DFT results

Ba(IO3)2·H2O [C2/c] / B3LYP / calculated least direct gap 5.66 eV
neodymium scandate [Pnma], on the r2SCAN structure / r2SCAN0 (remark: 4f levels left out) / calculated least direct gap 7.30 eV; vs experiment: NdScO3 (Pnma): optical gap 5.52 eV (extrapolated as a direct edge, at an unstated temperature, by spectroscopic ellipsometry, on a film)
marcasite-type FeSe2 [Pnnm] / PBE+D3 / calculated least direct gap 0.91 eV
Ag2KS3Sb [P-1] / r2SCANh / calculated least direct gap 2.65 eV
orthoferrite SmFeO3 [Pnma], on the r2SCAN+U structure / CAM-B3LYP (remark: 4f levels left out) / calculated least direct gap 6.71 eV; vs experiment: optical gap 2.06 eV
BaCrO4 [Pnma], on the r2SCAN structure / CAM-B3LYP / calculated least direct gap 7.59 eV; vs experiment: band gap 2.63 eV
CdI6Tl4 [P4/mnc], on the r2SCAN+rVV10 structure / HLE17 / calculated least direct gap 2.73 eV; vs experiment: band gap 2.8 eV
Ba2BiInS5 [Cmc21] / BEEF-vdW / calculated least direct gap 1.83 eV
defect chalcopyrite cadmium indium telluride / HSE06, corrected for spin-orbit coupling / calculated least direct gap 1.38 eV; vs experiment: smallest direct gap 1.25 eV
Cu3LiS4Ti [P-43m], on the r2SCAN structure / HISS / calculated least direct gap 3.37 eV
CsPbI2Br [Pnma] / vdW-DF-cx / calculated least direct gap 1.81 eV
monoclinic nickel diphosphide [C2/c], on the r2SCAN structure / LC-ωPBE / calculated least direct gap 5.80 eV; vs experiment: optical gap 0.73 eV (298 K)
rock-salt CaTe [Fm-3m], on the r2SCAN+rVV10 structure / G0W0 from r2SCAN / calculated least direct gap 4.45 eV
NaAsSe2 [Pbca], on the r2SCAN+rVV10 structure / CAM-B3LYP / calculated least direct gap 4.10 eV; vs experiment: NaAsSe2 (Pc): band gap 1.75 eV (powder, optical absorption edge)
YNiSb [F-43m], on the r2SCAN structure / B3LYP / calculated least direct gap 1.87 eV
thulium(III) sulfide [Ia-3] / AM05 (remark: 4f levels left out) / calculated least direct gap 2.13 eV
α-iron tetraphosphide / LAK / calculated least direct gap 1.55 eV; vs experiment: band gap 0.32 eV (monoclinic, 300 K, thermal gap, twice the resistivity activation energy, resistivity vs temperature)
Cl3HgTl [Pnma] / B3LYP (remark: it relaxed far from the starting structure) / calculated least direct gap 4.33 eV; vs experiment: band gap 2.74 eV (single crystal, 292 K, optical absorption edge)
Ba3Bi2O9Te [P-3c1], on the r2SCAN structure / GLLB-SC / calculated least direct gap 3.76 eV
CaO6Sr2W [P21/c], on the r2SCAN structure / an optimally tuned hybrid with spin-orbit coupling / calculated least direct gap 5.38 eV; vs experiment: band gap 3.51 eV (double perovskite, powder, optical gap quoted from earlier work)
roquesite (copper indium sulfide) / r2SCANh / calculated least direct gap 1.09 eV; vs experiment: band gap 1.5 eV (tetragonal, direct)
cubic barium fluoride [Fm-3m] / GGA-PBE / calculated least direct gap 6.80 eV; vs experiment: smallest direct gap 11.0 eV (far-UV reflectance)
cesium chromate [Pnma] / BEEF-vdW / calculated least direct gap 3.08 eV
hexagonal InGaO3 [P63/mmc], on the r2SCAN structure / G0W0 from r2SCAN / calculated least direct gap 3.94 eV; vs experiment: InGaO3 (β-Ga2O3 type, C2/m): band gap 3.3 eV (approximate)
tetragonal cadmium phosphide, on the r2SCAN structure / CAM-B3LYP / calculated least direct gap 2.94 eV; vs experiment: band gap 0.5 eV (tetragonal, approximate value)
CrCl3 [C2/m] / vdW-DF2 / calculated least direct gap 1.77 eV; vs experiment: optical gap 3.1 eV (monoclinic layered, optical transmission)
rock-salt potassium bromide / vdW-DF3-opt2 / calculated least direct gap 4.27 eV; vs experiment: band gap 7.4 eV (rock salt, mostly low-temperature values)
antifluorite magnesium germanide / HSEsol / calculated least direct gap 1.76 eV; vs experiment: smallest direct gap 1.64 eV
B1 silver bromide / r2SCAN0 / calculated least direct gap 4.84 eV; vs experiment: AgBr (phase not stated): smallest direct gap 4.44 eV (4.2 K, exciton peak plus binding energy, optical absorption)
barium manganese arsenide [I4/mmm], on the r2SCAN structure / PBE0 / calculated least direct gap 1.98 eV
zirconium tetrachloride [P2/c] / HSE / calculated least direct gap 5.14 eV
CsSbSe2 [P21/c], on the r2SCAN+rVV10 structure / G0W0 from r2SCAN / calculated least direct gap 2.62 eV